Computed values

V2SiP2S2 in P-6m2 by LDA → volume 16 Å³ per atom
PdAgZnGa in F-43m, no. 216 by r²SCAN+SOC → volume 15 Å³ per atom
ordered Hf2Fe2CuRhAl0.5In1.5 in Fmm2, no. 42, +0.5% equibiaxial strain in (001) by PBEsol → volume 15 Å³ per atom
NaCrSe2 in P-3m1, no. 164 by LDA → volume 20 Å³ per atom [measured: NaCrSe2 (R-3m): volume 20.34 Å³/atom (4 K, diffraction)]
ordered Sr5N2Se0.5S1.5 in P1, no. 1, -2% equibiaxial strain in (010) by PBEsol → volume 24 Å³ per atom
ordered La2Ni2GeAs0.5P0.5 in Imm2, no. 44, uniaxial [010] strain of +1.6% by r²SCAN → volume 21 Å³ per atom
La4AsPTe2 in Pmm2, no. 25, -1% equibiaxial strain in (001) by HSE06 → volume 31 Å³ per atom
BaCoF6 in R-3m by HSE06 → volume 14 Å³ per atom
Ti4FeAu3 in P4/mmm, no. 123, +0.75% equibiaxial strain in (110) by PBEsol → volume 15 Å³ per atom
CrCoF6 in R-3 by r²SCAN → volume 12 Å³ per atom
Fe5Al3 in Im-3m, no. 229, +1% equibiaxial strain in (001) by PET-OMat-S (machine-learned potential) → volume 12 Å³ per atom
Sr4Hf3O10 in I4/mmm, no. 139, under 15 GPa by PBEsol → volume 13 Å³ per atom
monoclinic AgSbS2 in C2/c, no. 15, +1.2% equibiaxial strain in (100) by PET-OMat-S (machine-learned potential) → volume 25 Å³ per atom [measured: unstrained AgSbS2 (C2/c): volume 23.17 Å³/atom (diffraction)]
ScNiBi2 in P4/nmm, no. 129 by PBEsol → volume 22 Å³ per atom
Mg3Be3Se5Te in P3m1, no. 156 by r²SCAN → volume 23 Å³ per atom
BaCu2As2 in P4/nmm, no. 129 by PBEsol → volume 19 Å³ per atom
Ir2Ni in Cmcm, no. 63 by PBEsol → volume 13 Å³ per atom
Ca2RhPt3 in R-3m, no. 166 by LDA → volume 18 Å³ per atom
C4H7BrINS2 in Cc by PET-OMAD-S+D3(BJ) (machine-learned potential) → volume 13 Å³ per atom [measured: volume 14.56 Å³/atom (293 K, diffraction)]
SnTe in Pm-3m by WC → volume 28 Å³ per atom [measured: SnTe (Fm-3m): volume 31.45 Å³/atom (diffraction)]
Ta3In2Te6 in R32, no. 155 by HSE06 → volume 29 Å³ per atom
Se2I in C2/m, no. 12 by HSE06+D3(BJ) → volume 29 Å³ per atom
Hg3Bi2S2Cl8 in C2/m by PET-MAD-S 1.6+D3(BJ) (machine-learned potential) → volume 27 Å³ per atom [measured: volume 26.40 Å³/atom (293 K, diffraction)]
Cu4Si in I4/m, -0.5% uniaxial strain along [110] by PBEsol → volume 11 Å³ per atom
CaMgCd2Al2 in P-3m1, no. 164 by SevenNet-0 (machine-learned potential) → volume 22 Å³ per atom
Cr2FeN in P63/mmc, no. 194 by PBEsol → volume 9 Å³ per atom
LN-type ZnTiO3 by r²SCAN → volume 10 Å³ per atom
Fe2CoPtNi2 in P4mm, no. 99 by LDA → volume 11 Å³ per atom
Ba2FeTaO6 in P4/mmm by PBEsol (remark: not the ground state) → volume 13 Å³ per atom
Mn2Fe3In3 in Pmmm by PBEsol (remark: doubtful: it relaxed to a cell whose proportions differ from the given one's by over 8%) → volume 15 Å³ per atom
Cr2Ni2AgAu3 in Fmmm, no. 69 by MACE-MPA-0 (machine-learned potential) → volume 16 Å³ per atom
ZrSe3 in Cmcm, no. 63, under 3 GPa by GFN1-xTB (tight binding) → volume 20 Å³ per atom [measured: ZrSe3 (P21/m) at ambient pressure: volume 23.89 Å³/atom (diffraction)]